DFT results

When the orthorhombic Pb7La3 (100) surface (Cmmm, No. 65) (9.5 Å film) is calculated with PBE+rVV10L, the WF is 3.58 eV.

We ran MACE-MPA-0+D3(BJ) (machine-learned potential) on tetragonal ScGe2NbO8 (I-4m2, No. 119) and found that its volume is 11.5 Å³/atom.

We ran PBE on the (110) surface of Pd (Fm-3m) (9.8 Å film) and found that its E_surf is 1.60 J/m^2. As measured, Pd (fcc, Fm-3m) has a mean surface energy of 2.1 J/m².

We ran PBEsol on the trigonal InGa2Sb2Bi (11-20) surface (P3m1, No. 156) (4.5 Å film) and found that its ionization energy is 4.69 eV.

We ran HSE06@PBE on hexagonal lanthanum sesquioxide (P-3m1, No. 164) (under +1% of biaxial strain in the (0001) plane) and found that its computed largest energy gap near the Fermi level is 5.518 eV and its computed electronic gap between occupied and empty levels is 5.518 eV. In experiments on unstrained La2O3 (P-3m1), the band gap is 5.5 eV.

We ran PBEsol on a (100) slab of umangite (Cu3Se2) (12.8 Å film) and found that its WF is 5.50 eV.

We ran r2SCAN on neutral interstitial B in monoclinic MoW2TaSi8 (P2/m, No. 10) (24-atom cell) and found that its density of states within about 0.4 eV of the Fermi energy is 0.160 states/eV per atom.

We ran optB86b-vdW on the rhombohedral CdPbTe2 (11-20) surface (R-3m, No. 166) (8.8 Å film) and found that its ionization energy is 4.86 eV.

When O substituting for B (site 1 of 2) in β-molybdenum diboride (1 in 16) is calculated with SCAN (remark: doubtful: it includes the strain energy of another functional's geometry), the substitution energy is 1.05 eV.

When hexagonal Sc2Y2Si3 (P-6m2, No. 187) is calculated with PBEsol, the lattice constant a is 4.714 Å, the lattice parameter c is 8.941 Å, the mass per unit volume is 3.397 g cm⁻³, the average nearest-neighbor distance is 2.622 Å and the minimum interatomic distance is 2.494 Å.

When the monoclinic TiZrSi2 (100) surface (P21/m, No. 11) (15.4 Å film) is calculated with r2SCAN, the E_surf is 1.85 J/m^2.

When La4Sb3 (I-43d) is calculated with LAK, the density of states within about 0.4 eV of the Fermi energy is 0.851 states/eV per atom.

When rhombohedral nickel monoaluminide (R-3m, No. 166) is calculated with RPBE, the density of states within about 0.2 eV of the Fermi energy is 0.395 states/eV per atom and the mean Fermi velocity ⟨vF⟩ is 6.357 10⁵ m/s.

We ran WC on a neutral missing Sn atom (site 2 of 2) in rhombohedral Sn2ZnMgO6 (R3, No. 146) (40-atom cell) and found that its total magnetization of the cell is 4 μ_B and its maximum atom-resolved spin moment is 0.562 μ_B.

When the (11-20) surface of InB3P2Sb2 (R3m) (9.3 Å film) is calculated with HSE03, the ionization energy is 5.02 eV.

We ran LDA on Ge substituting for Sb (site 2 of 3) in trigonal Ga5InAs3Sb3 (P3m1, No. 156) (1 in 9) (remark: doubtful) and found that its substitution energy is 0.33 eV.

We ran BLYP on the (11-20) surface of NbWCN (P3m1) (7.4 Å film) and found that its density of states within about 0.2 eV of the Fermi energy is 0.572 states/eV per atom.

We ran PBE on the cubic Ti2Ni (111) surface (Fm-3m, No. 225) (10.1 Å film) and found that its average nearest-neighbor distance is 2.516 Å, its z_max − z_min of the slab's atomic positions is 8.320 Å and its minimum interatomic distance is 2.507 Å.

We ran PBEsol on AcOBr (P4/nmm) and found that its volume is 22.5 Å³/atom. Experimentally, it has a volume of 22.62 Å³/atom (diffraction).

When a 2D sheet of orthorhombic SnGeSe2 (Pmc21, No. 26) (3 layers) is calculated with HSE06@PBE (remark: doubtful), the electron affinity (EA) is 4.01 eV.

We ran HSE06@PBE on a sheet of BiSbSe2Te (R3m) (1 layer) and found that its computed minimum direct band gap is 1.548 eV. In the lab, bulk BiSbSe2Te (alloy, R-3m) shows a band gap of 0.16 eV (300 K, onset of infrared transmittance).

When trigonal GaScS3 (P3m1, No. 156) is calculated with LDA, the volume is 20.1 Å³/atom.

We ran PBE+D3(BJ) on NbSeTe (P3m1) (remark: doubtful) and found that its density of states within about 0.4 eV of the Fermi energy is 0.751 states/eV per atom.

We ran PBEsol on orthorhombic Ti3N2O3 (Cmcm, No. 63) and found that its lattice constant a is 3.808 Å, its b-axis length is 9.700 Å and its lattice parameter c is 9.784 Å.